DFT results

## Ge4SSe2Te [Pm]
evGW0@r2SCAN results
computed band-gap energy: 1.22 eV

## gamma-InSe, two-dimensional (2D) nanosheet, 2L
HSE06+D3 results
computed band-gap energy: 1.84 eV
expt.: InSe (R3m): optical gap = 2.84 eV (nanostructure, 1 layer, 300 K, Photoluminescence)

## tetragonal O4 Rb3 Tc1 [I-42m, No. 121]
HSE06 results
computed band-gap energy: 2.26 eV

## orthorhombic Al2 Ga3 P4 Sb1 [Imm2, No. 44]
r2SCAN results
computed band-gap energy: 1.07 eV

## monoclinic Cd1 S4 Zn3 [Pm, No. 6]
SCAN+rVV10 results
computed band-gap energy: 2.12 eV
expt.: Cd0.25Zn0.75S (alloy, P63mc): band gap = 3.2 eV (film, optical absorption)

## tetragonal As4 Mg2 Si1 Sn1 (100) surface [I-4, No. 82], 15.0 Å thick film
HISS results
computed band-gap energy: 1.80 eV

## rhombohedral Ba1 Ga1 Pd2 [R-3m, No. 166]
r2SCAN results
computed band-gap energy: 0.00 eV

## Ag2ClBr [Fmm2], (010) surface, 5.9 Å film
HSEsol results
computed band-gap energy: 3.27 eV